First-principles data

Within DFT (PBEsol), Cu2HgSiSTe2Se (space group Cm) (remark: without LO-TO splitting) is found to have an ω_max(Γ) of 440 cm^-1.
Within DFT (PBEsol), AlCuZn2 (space group No. 194) (remark: without LO-TO splitting) is found to have an ω_max(Γ) of 296 cm^-1.
SrMg4 (space group No. 87) was studied in DFT (PBEsol) (remark: without LO-TO splitting), where its ω_max(Γ) equals 278 cm^-1.
AuRhO2 (space group No. 194) was studied in DFT (PBEsol) (remark: without LO-TO splitting), where its ω_max(Γ) equals 638 cm^-1.
KTaO3 (space group Cmmm) was studied in DFT (PBEsol) (remark: without LO-TO splitting), where its ω_max(Γ) equals 808 cm^-1. In the lab, KTaO3 (Pm-3m) shows a highest zone-centre phonon of 546 cm⁻¹ (single crystal, 300 K, hyper-Raman scattering).
Within hybrid DFT (HSE06), ordered Cd0.2Zn0.8Se0.2Te0.8 (space group No. 160) ((10-10) biaxial strain, ε∥ = +2.4%, ε⊥ = 0) (remark: without LO-TO splitting) is found to have an ω_max(Γ) of 206 cm^-1.
Within DFT (PBEsol), ordered Sn0.25Ge0.75 (space group No. 122) (remark: without LO-TO splitting) is found to have an ω_max(Γ) of 270 cm^-1.
Ar (space group No. 223) was studied in vdW-DF2 (remark: doubtful: the pseudopotential, basis or grid may have caused an error; without LO-TO splitting), where its ω_max(Γ) equals 112 cm^-1.
Within PET-OMAD-S (machine-learned potential), TiIrRhPt (space group No. 47) (+3% [100] uniaxial strain, lateral dimensions fixed) (remark: without LO-TO splitting) is found to have an ω_max(Γ) of 201 cm^-1.
Within DFT (PBEsol), cuprite (Cu2O) (ε_[111] = +1.5%, uniaxial) (remark: without LO-TO splitting) is found to have an ω_max(Γ) of 656 cm^-1. Experiment gives unstrained Cu2O (cuprite, Pn-3m) a highest zone-centre phonon of 605 cm⁻¹ (single crystal, infrared reflectance with Kramers-Kronig transformation).
Within hybrid DFT (HSE06), MnAgZnIn (space group P4mm) (-2.25% uniaxial strain along [110], other dimensions held) (remark: doubtful: it relaxed to a cell whose proportions differ from the given one's by over 8%; without LO-TO splitting) is found to have an ω_max(Γ) of 188 cm^-1.
Within DFT (PBEsol), B5P3AsSb (space group No. 160) (remark: without LO-TO splitting) is found to have an ω_max(Γ) of 807 cm^-1.
Within DFT (PBEsol), Sr2LuWO6 (space group No. 12) (shear strain of +2.25% between the [100] and [010] directions) (remark: without LO-TO splitting) is found to have an ω_max(Γ) of 799 cm^-1.
InGa6P7 (space group No. 160) (ε_biax = +1% in the (0001) plane) was studied in MACE-MPA-0 (machine-learned potential) (remark: without LO-TO splitting), where its ω_max(Γ) equals 361 cm^-1.
Within DFT (r2SCAN), MgHgSe2 (space group I-42d) (remark: without LO-TO splitting) is found to have an ω_max(Γ) of 288 cm^-1.
Within MACE-MPA-0+D3(BJ) (machine-learned potential), LaAuOS (space group No. 67) (remark: without LO-TO splitting) is found to have an ω_max(Γ) of 454 cm^-1.
Within DFT (PBEsol), ordered GaSb0.75P0.25 (space group No. 215) (ε_[111] = -1.5%, uniaxial) (remark: without LO-TO splitting) is found to have an ω_max(Γ) of 317 cm^-1.
ordered Hf1.5Zr0.5Sn (space group No. 115) (ε_biax = -0.5% in the (001) plane) was studied in PET-OMat-S (machine-learned potential) (remark: without LO-TO splitting), where its ω_max(Γ) equals 214 cm^-1.
Ag3CuAl4 (space group No. 123) was studied in DFT (PBEsol) (remark: without LO-TO splitting), where its ω_max(Γ) equals 263 cm^-1.
NaN3 (space group No. 140) was studied in DFT (PBEsol) (remark: without LO-TO splitting), where its ω_max(Γ) equals 2115 cm^-1.
Ti7Mo (space group No. 123) was studied in PET-OMat-S (machine-learned potential) (remark: without LO-TO splitting), where its ω_max(Γ) equals 233 cm^-1.
MgBeHg2S4 (space group I-42m) was studied in hybrid DFT (HSE06) (remark: without LO-TO splitting), where its ω_max(Γ) equals 485 cm^-1.
Within DFT (PBEsol), SrYZn2Ga2 (space group P-3m1) (remark: without LO-TO splitting) is found to have an ω_max(Γ) of 211 cm^-1.
Within DFT (PBEsol), ZnNi2Si2 (space group No. 139) (remark: without LO-TO splitting) is found to have an ω_max(Γ) of 526 cm^-1.
SrMgAuAg (space group No. 160) was studied in MACE-MPA-0 (machine-learned potential) (remark: without LO-TO splitting), where its ω_max(Γ) equals 230 cm^-1.
Within DFT (PBEsol), Ta2W5 (space group R-3m) (remark: without LO-TO splitting) is found to have an ω_max(Γ) of 202 cm^-1.
Within PET-OMat-S (machine-learned potential), ZrNb2N (space group No. 129) (remark: without LO-TO splitting) is found to have an ω_max(Γ) of 526 cm^-1.
D022 NbAl3 (space group No. 139) (ε_biax = -0.8% in the (110) plane) was studied in hybrid DFT (HSE06) (remark: without LO-TO splitting), where its ω_max(Γ) equals 379 cm^-1.
Within DFT (r2SCAN), ordered Ba0.5Ca0.5WO4 (space group No. 119) (in the unit cell of BaSrW2O8) (remark: without LO-TO splitting) is found to have an ω_max(Γ) of 965 cm^-1.
Within DFT (r2SCAN), BaMgAl (space group No. 139) (ε_[110] = +1%, uniaxial) (remark: without LO-TO splitting) is found to have an ω_max(Γ) of 290 cm^-1.
CN6O (space group No. 62) (at 8 GPa) was studied in HSE06+D3(BJ) (remark: without LO-TO splitting), where its ω_max(Γ) equals 2397 cm^-1.
Within DFT (r2SCAN), CsAgF5 (space group C2/m) (remark: without LO-TO splitting) is found to have an ω_max(Γ) of 604 cm^-1.